## tetragonal barium titanium oxide, -1.2% (110) biaxial strain
DFT (PBEsol) results
electron effective mass: 0.61 electron masses
measured: BaTiO3 (P4mm): electron mass 6.5 m_e (n-type)

## Cu2InGaO4 (space group P-3m1), -1.2% (0001) biaxial strain
MACE-MPA-0+D3(BJ) (machine-learned potential) results
remark: without LO-TO splitting
highest zone-center phonon: 681 cm⁻¹

## Li2CuO2 (space group C2/c), -0.5% uniaxial strain along [100]
DFT-LDA results
remark: doubtful
density of states within about 0.2 eV of the Fermi level: 0.575 states/eV per atom
uniaxial stress, positive in tension: -0.729 GPa

## Cd2SeTe (space group R-3m)
DFT (PBEsol) results
formation energy: -0.35 eV per atom

## LiNbSe3 (space group C2/c)
MS2 results
density of states within about 0.4 eV of the Fermi level: 0.219 states/eV per atom

## L12 Fe3Ga, -2.4% [001] uniaxial strain
LAK results
density of states within about 0.2 eV of the Fermi level: 0.479 states/eV per atom
mean Fermi velocity: 4.130 10⁵ m/s
spin polarisation near the Fermi level: -27.15 %
largest spin moment on one atom: 2.702 μB
measured: unstrained Fe3Ga (Fm-3m): ordered moment 1.5 μB (for Fe, 298 K, site A)

## B20 RhSn, -1% [110] uniaxial strain
DFT (PBEsol) results
remark: doubtful: the pseudopotential, basis or grid may have caused an error
volume: 17.8 Å³ per atom
measured: unstrained RhSn (P213): volume 16.90 Å³/atom (diffraction)

## GaAl2As3 (space group Cc)
DFT (PBEsol) results
remark: doubtful
electron effective mass: 0.33 electron masses

## Pt3SeS5, atomically thin sheet, ε_biax = +1.5% in plane
HSE06@PBE results
calculated band gap: 2.38 eV

## α-trisilicon tetranitride, (0001)-plane biaxial strain: -2.25%, cell clamped out of plane
DFT (PBEsol) results
electron effective mass: 0.66 electron masses
measured: Si3N4 (amorphous): electron mass 0.5 m_e (film, approximate value)

## MnNbGe2 (space group P2_1)
r2SCAN meta-GGA results
remark: doubtful: it includes the strain energy of another functional's geometry
formation energy: -0.19 eV per atom

## InAlN2 (space group P3m1), +1% (11-20) biaxial strain
DFT (PBEsol) results
energy relative to the unstrained cell: 2.526 meV/atom
mean in-plane stress, positive in tension: 3.137 GPa

## MnRuZn3Sn2 (space group Pnma)
DFT (PBE) results
largest spin moment on one atom: 2.830 μB

## Ru2IrNi (space group P3m1)
DFT (PBE) results
resistivity times mean free path, ρλ (along c): 6.767 10⁻¹⁶ Ω m²

## SnGeSSe (space group Pm), +1.5% (001) biaxial strain
rVV10 results
electron effective mass: 0.37 electron masses

## cubic SrVO3 (space group Pm-3m), spins ferromagnetic
RPBE results
density of states within about 0.4 eV of the Fermi level: 0.349 states/eV per atom
spin polarisation near the Fermi level: 24.59 %

## CdI2-type magnesium dibromide (space group P-3m1)
PBE+D4 results
volume: 26.7 Å³ per atom

## HfPtS2Se2 (space group P3m1)
r2SCAN+D3(BJ) results
remark: doubtful: the result may have an error that comes from the set-up or the analysis
electron effective mass: 0.57 electron masses

## NaAg4Sb2 (space group R-3m), +3% [1-100] uniaxial strain
DFT (PBEsol) results
density of states within about 0.2 eV of the Fermi level: 0.287 states/eV per atom
energy relative to the unstrained cell: 1.970 meV/atom
uniaxial stress, positive in tension: 0.954 GPa

## MnNBr (space group P-6m2), at 3 GPa
r2SCANh results
remark: not the ground state
largest spin moment on one atom: 4.472 μB

## BaSrMn2O6 (space group P-6m2), +2.4% strain along [1-100], no Poisson relaxation
DFT (PBE) results
remark: not the ground state
magnetic moment: 0.60 μB per atom

## BaSrHfZrO6 (space group P4_2/mmc)
DFT (PBEsol) results
formation energy: -3.38 eV per atom

## ScGaN2 (space group R-3m), same cell size and shape as ScInN2
DFT (PBEsol) results
calculated smallest direct gap: 1.533 eV

## L12 FePd3, +1.6% (110) biaxial strain
r2SCAN meta-GGA results
calculated band gap: 0.00 eV
measured: unstrained FePd3 (Pm-3m): band gap 0 eV (a metal, no gap)